First-principles data

[r²SCAN] scandium lanthanum ruthenium oxide ScLaRu₂O₆ [C2/m]: volumetric mass density = 6.721 g/cm^3, average nearest-neighbor distance = 2.058 Å, lattice parameter a = 5.133 Å, cell length b = 6.109 Å, cell parameter along the c axis = 7.668 Å, lattice parameter β (conventional cell) = 97.85 degrees
[HISS] Pd₄Pt₄Si₃Ge [I4mm]: near-Fermi-level density of states (DOS, window half-width ≈ 0.4 eV) = 0.151 states/eV per atom
[HSE06+D3(BJ)] beta-gallium telluride, at 4 gigapascals: theoretical min. direct gap = 1.673 eV; vs experiment: GaTe (P63/mmc): smallest direct gap 1.45 eV (film, optical transmission)
[GGA-PBEsol] chromium niobium telluride Cr₂NbTe₆ [P3̄1m] (remark: not the ground state): E_f = -0.21 eV atom⁻¹
[TASK] calcium nickel manganese oxide Ca₃NiMnO₆ [R3̄c], -3.6% isotropic strain within the (112̄0) plane (remark: not the ground state): net magnetization = 0.45 Bohr magnetons per atom
[r²SCAN] Sn3Si [Pmma]: atomic volume = 31.1 A^3/atom
[r²SCAN] Sc4AsSe3 [Cmmm]: E_f = -1.80 eV atom⁻¹
[MACE-MPA-0 (machine-learned potential)] tin indium oxide SnInO₄ [I4̄m2]: atomic volume = 15.2 A^3/atom
[AFQMC] zinc aluminum tin nitride ZnAl₂SnN₄ [Pm], Pm chemical order, 46% hetero-pairs: E_coh per atom = 4.726 eV atom⁻¹
[r²SCAN] potassium zirconium tantalum nitride K₂ZrTaN₆ [Fm3̄m]: near-Fermi-level density of states (DOS, window half-width ≈ 0.2 eV) = 1.190 states/eV per atom, elastic constant C11 = 301.9 GPa, elastic constant C12 = 44.72 GPa, elastic constant C44 = -14.47 GPa
[r²SCAN] IrNi₅CuAg intermetallic [Immm]: near-Fermi-level density of states (DOS, window half-width ≈ 0.2 eV) = 0.973 states/eV per atom, spin polarization ratio near the Fermi energy = -56.47 %, maximum site-projected spin moment = 0.716 Bohr magnetons
[rev-vdW-DF2] titanium palladium nickel silicide Ti₂PdNiSi₄ [Pm], -3.6% [010] uniaxial strain: near-Fermi-level density of states (DOS, window half-width ≈ 0.2 eV) = 0.427 states/eV per atom
[GGA-PBEsol] VTe2 [Pnnm] (remark: not the ground state): near-Fermi-level density of states (DOS, window half-width ≈ 0.2 eV) = 0.665 states/eV per atom, maximum site-projected spin moment = 0.812 Bohr magnetons
[HSE12] cesium sodium palladium silicide CsNaPdSi₂ [P6̄m2]: atomic volume = 37.3 A^3/atom
[sX-LDA] C₂H₁₂F₆N₆Ti [C2/m], at 2 gigapascals: theoretical min. direct gap = 3.727 eV
[PET-OMat-S (machine-learned potential)] ZrW₂Se₄Te₂ [P3m1] (remark: doubtful: it includes the strain energy of another functional's geometry): E_f = -0.53 eV atom⁻¹
[GGA-PBEsol] Zn₄P₆N₁₂S [I4̄3m], -4.5% uniaxial deformation along [111], cell otherwise fixed (remark: doubtful): reciprocal of the direction-averaged inverse hole effective mass = 1.640 m_0
[LDA] Mg₃S₂Te [Immm]: E_f = -1.28 eV atom⁻¹
[BEEF-vdW] TaNbMn intermetallic [Imma], NM calculation (remark: doubtful: it includes the strain energy of another functional's geometry): total energy relative to the ferromagnetically initialized calculation = 24.04 meV per Mn atom
[r²SCAN+D3(BJ)] laitakarite (Bi₄Se₃) [R3̄m], -2% isotropic strain within the (101̄0) plane: cell parameter along the c axis = 39.97 Å, volumetric mass density = 8.503 g/cm^3, average nearest-neighbor distance = 2.934 Å, shortest bond length from Bi to its first coordination sphere = 2.869 Å, longest Bi–neighbour distance in the first coordination sphere = 3.078 Å, lattice strain perpendicular to the (101̄0) planes = 1.725 %; vs experiment: unstrained Bi4Se3 (R-3m): a = 4.27, c = 39.9 Å (single crystal)
[r²SCAN] Li₂SnGeS₄ [Cm], -1.5% isotropic strain within the (100) plane: atomic volume = 21.2 A^3/atom
[rVV10] SiSe2 [P-3m1]: atomic volume = 22.4 A^3/atom; vs experiment: SiSe2 (Ibam): volume 28.28 Å³/atom (diffraction)
[PET-MAD-S 1.6 (machine-learned potential)] vanadium disulfide (VS₂) [P4₂/mnm], shear strain of +1.12% between the [001] and [110] directions: strain-induced change in total energy = 0.536 meV/atom, shear stress component = 0.877 GPa
[r²SCAN+rVV10] ytterbium iron germanide YbFe₂Ge₂ [I4/mmm], NM calculation: near-Fermi-level density of states (DOS, window half-width ≈ 0.4 eV) = 2.859 states/eV per atom, relative energy vs. the run started from ferromagnetic order = 506.5 meV per Fe atom